Calculations on ordered Cd₀.₂₅Zn₀.₇₅S₀.₇₅Se₀.₂₅ (Pm) with PET-MAD-S 1.6 (machine-learned potential) yield a bulk modulus of 67 GPa.

With PET-OMAD-S (machine-learned potential), we obtain for Pt6GeSi2 (P-6) a bulk modulus of 217 GPa.

With rigid-ion Morse (force field), we obtain for ilmenite-type ZnSiO3 (R-3) a bulk modulus of 199 GPa. When it is measured, the bulk modulus is 216 GPa (ilmenite, static compression XRD).

With MACE-MPA-0 (machine-learned potential), we obtain for ordered Sn₀.₅Ge₁.₅SiN₄ (Pm) a bulk modulus of 169 GPa.

With r2SCAN, we obtain for the Li-Pt-In compound Li₂PtIn (F4̄3m) a bulk modulus of 80 GPa.

With MACE-MPA-0 (machine-learned potential), we obtain for the Mg-Cu-Zn compound Mg₂Cu₃Zn (R3̄m) a bulk modulus of 81 GPa.

Calculations on wurtzite mercury telluride (P6₃mc) (at the lattice parameters of CdTe) with PBEsol yield a bulk modulus of 44 GPa. Experiment gives unstrained HgTe (F-43m) a bulk modulus of 45.5 GPa.

With PET-OMAD-S+D3(BJ) (machine-learned potential), we obtain for aluminum nitride (P6₃/mmc) (relaxed from the NiAs structure type) a bulk modulus of 260 GPa. Experimentally, AlN (wurtzite, P63mc) has a bulk modulus of 210 GPa (300 K).

With MACE-MPA-0 (machine-learned potential), we obtain for Ni2PtPd (Pmmm) a bulk modulus of 199 GPa.

Calculations on lead cadmium selenide (PbCdSe₂) (R3̄m) with SevenNet-0 (machine-learned potential) yield a bulk modulus of 55 GPa.

Calculations on Ge3C (Cm) with PET-OMAD-S (machine-learned potential) yield a bulk modulus of 101 GPa.

With vdW-DF-cx, we obtain for ordered NaMg₀.₅Hg₀.₅ (P6₃/mmc) a bulk modulus of 27 GPa.

Calculations on F3 N3 Sc4 (C2) with SevenNet-0 (machine-learned potential) yield a bulk modulus of 116 GPa.

Calculations on ordered Sn₀.₂₅Ge₀.₂₅Si₀.₅O₂ (Pmmm) with rigid-ion Morse (force field) yield a bulk modulus of 274 GPa.

With PBE, we obtain for ordered Sc₀.₆In₀.₄N (I4/mmm) a bulk modulus of 181 GPa.

With EAM (force field), we obtain for 2H-silver a bulk modulus of 105 GPa. In the lab, Ag (Fm-3m) shows a bulk modulus of 101 GPa.

Calculations on InGaAl2Sb4 (P-4m2) with PBE yield a bulk modulus of 45 GPa.

With PBE, we obtain for CsCl-type cobalt monosilicide (remark: doubtful: the cell is unstable against strain in DFT) a bulk modulus of 204 GPa. In experiments on CoSi (P213), the bulk modulus is 207 GPa.

Calculations on zincblende indium arsenide (F4̄3m) with GFN1-xTB (tight binding) yield a bulk modulus of 52 GPa. Experiment gives InAs (F-43m) a bulk modulus of 60 GPa (zincblende).

Calculations on Cr3Si-type Ta₃Si with PBEsol yield a bulk modulus of 211 GPa.

Calculations on indium gallium nitride (InGa₂N₃) (Imm2) (under 1 GPa) with PET-MAD-S 1.6 (machine-learned potential) yield a bulk modulus of 174 GPa.

Calculations on FeCo2Ga (Cmmm) with SevenNet-0 (machine-learned potential) yield a bulk modulus of 171 GPa.

Calculations on indium aluminum phosphide (In₅AlP₆) (P3m1) with GFN1-xTB (tight binding) yield a bulk modulus of 68 GPa.

Calculations on ordered In₀.₅Al₀.₅N (P3m1) with PBEsol yield a bulk modulus of 162 GPa.